First-principles data

Calculations on beta-divanadium hydride (space group C2/m, #12) ((001) in-plane biaxial strain of +3%) with PBE yield an a of 4.576 Å, a unit-cell parameter b of 3.045 Å, a c-axis lattice parameter of 4.347 Å, a density of 5.690 g/cm^3, an average distance from each atom to its closest neighbor of 1.799 Å and a shortest H–neighbor distance in the first coordination shell of 1.799 Å. Experimentally, V2H (C2/m) has a = 4.457, b = 3.002, c = 4.476 Å (powder, 300 K, on the paper's own axes).
With PBEsol, we obtain for Bi₃Ga₂In (space group P3m1, #156) (at p = 1.5 GPa) an a of 4.509 Å, a c-axis lattice parameter of 11.11 Å, a density of 7.481 g/cm^3, an average distance from each atom to its closest neighbor of 2.736 Å and an avg. NN distance at the Bi site (4 neighbors) of 2.768 Å.